Computed values

Calculations on BaZnIn [P63/mmc] with GGA-PBEsol yield a volume of 29.2 Å³/atom.
Calculations on TiNiAl6 [C2/m] (C2/m site ordering, fraction of unlike pairs = 50%) with r²SCAN yield a density of states within about 0.4 eV of the Fermi level of 0.396 states/eV per atom.
Calculations on Co4PtNi3 [C2/m] ((100)-plane biaxial strain: -2.25%, cell clamped out of plane) with r²SCAN yield a density of states within about 0.2 eV of the Fermi level of 0.996 states/eV per atom, a spin polarisation near the Fermi level of -70.33 % and a largest spin moment on one atom of 1.916 μB.
With r²SCAN, we obtain for CsHTe [P21/m] (under an applied pressure of 2 GPa) a volume of 31.1 Å³/atom.
With GGA-PBEsol, we obtain for Hf3Zr2MnGaSb2 [Amm2] (AFM, alternating (001) planes) a magnetic moment of 0.00 μB/atom.
Calculations on YbPtAs [P-62m] (under an applied pressure of 6 GPa) with LAK yield a density of states within about 0.2 eV of the Fermi level of 0.308 states/eV per atom.
With SevenNet-0 (machine-learned potential), we obtain for Pb2Hf7O16 [R-3] a formation energy of -3.19 eV/atom.
Calculations on TiPd2 [I4/mmm] (uniaxial strain ε = -3% along [100]) with r²SCAN yield a volume of 15.3 Å³/atom.
With r²SCAN, we obtain for Cs2NaScCl6 double perovskite [Fm-3m] (-1% equibiaxial strain in (001)) (remark: doubtful) a hole mass (harmonic mean over directions) of 1.703 m_e.
With r²SCAN, we obtain for InGa3Al4N8 [P3m1] a volume of 11.4 Å³/atom.
Calculations on ordered Mg0.5Cd0.25Zn0.25S [P3m1] with HSE yield a lattice constant a of 4.001 Å, a lattice constant c of 26.14 Å, a density of 3.250 g/cm³, a mean distance to the nearest neighbour of 2.427 Å, a shortest distance from Zn to its first shell of neighbours of 2.348 Å and a longest distance from Zn to its first shell of neighbours of 2.420 Å.
Calculations on Ba2SrTi3O9 [Cm] with PET-OMat-S+D3(BJ) (machine-learned potential) yield a volume of 12.8 Å³/atom.
With r²SCAN, we obtain for Sc2V2AsP3O16 [Cm] (spin polarization neglected) a lattice constant a of 14.74 Å, a lattice constant b of 5.432 Å, a lattice constant c of 7.985 Å, a density of 3.770 g/cm³ and a mean distance to the nearest neighbour of 1.637 Å.
With r²SCAN, we obtain for ScAgCr2O8 [I-4m2] (under an applied pressure of 4 GPa) a hole mass (harmonic mean over directions) of 1.972 m_e.
Calculations on NbMnNi2 [I4/mmm] with AM05 yield a formation energy of -0.15 eV/atom.
Calculations on Ba2HfSTe2Se [Immm] (+0.8% equibiaxial strain in (010)) with r²SCAN yield a volume of 33.0 Å³/atom.
Calculations on Pb3MgO [Pm-3m] with OFR2 yield a volume of 24.5 Å³/atom.
With PET-OMAD-S (machine-learned potential), we obtain for HfNb2WC4 [R3m] a formation energy of -0.55 eV/atom.
With r2SCAN+rVV10, we obtain for C11H12FAtN4O3 [P1] a hole mass (harmonic mean over directions) of 2.389 m_e.
With MACE-MPA-0 (machine-learned potential), we obtain for YFe2Ge2 [I4/mmm] (+0.75% equibiaxial strain in (001)) a volume of 16.0 Å³/atom.
Calculations on CeRu2CP [Cmcm] (+1.5% equibiaxial strain in (001)) with r²SCAN yield a lattice constant a of 3.919 Å, a lattice constant b of 11.20 Å, a lattice constant c of 6.950 Å, a density of 8.390 g/cm³, a mean distance to the nearest neighbour of 2.150 Å and a shortest distance from Ce to its first shell of neighbours of 2.679 Å. In the lab, CeRu2CP (Cmcm) shows a = 3.89 Å (on the paper's own axes).
Calculations on MnFe2Pt2Ni5 [P4mm] with WC yield a magnetic moment of 1.17 μB/atom.
With r²SCAN, we obtain for ordered K1.5Rb1.5H2F [C2] an electron effective mass of 0.65 m_e.
With r²SCAN, we obtain for CaPdGa [P21/c] ((100)-plane biaxial strain: +3%, cell clamped out of plane) a theoretical band gap of 0.00 eV.
Calculations on Mg2MoO5 [Cmcm] (under an applied pressure of 5 GPa) with GGA-PBEsol yield an electron effective mass of 1.29 m_e.
With HISS, we obtain for L12 Fe3Ga (uniaxial strain ε = +1.5% along [111]) a theoretical band gap of 0.00 eV.
Calculations on B3AlN3Sb [Pm] with r²SCAN yield a formation energy of -0.35 eV/atom.
With optB88-vdW, we obtain for BaCu2SnGe [I4mm] (-1.2% equibiaxial strain in (001)) a density of states within about 0.2 eV of the Fermi level of 0.385 states/eV per atom.
Calculations on W5Ge3 [I4/mcm] with BEEF-vdW yield a theoretical band gap of 0.00 eV.
Calculations on Al2Te3 [Imm2] with CAM-B3LYP yield a theoretical smallest direct gap of 4.361 eV. Experiment gives Al2Te3 (hexagonal, P63mc) a band gap of 2.3 eV.
With GGA-PBEsol, we obtain for FeCo2Ni2 [R3m] (-1.5% equibiaxial strain in (0001)) a lattice constant a of 2.413 Å, a lattice constant c of 30.60 Å, a density of 9.396 g/cm³, a mean distance to the nearest neighbour of 2.413 Å, a shortest distance from Fe to its first shell of neighbours of 2.413 Å and a longest distance from Fe to its first shell of neighbours of 2.495 Å.
Calculations on BiTaO4 [P2/c] with HSEsol yield a theoretical smallest direct gap of 3.831 eV and a hole mass (harmonic mean over directions) of 0.795 m_e. Experiment gives BiTaO4 (P-1) a band gap of 2.77 eV (powder, UV-visible diffuse reflectance).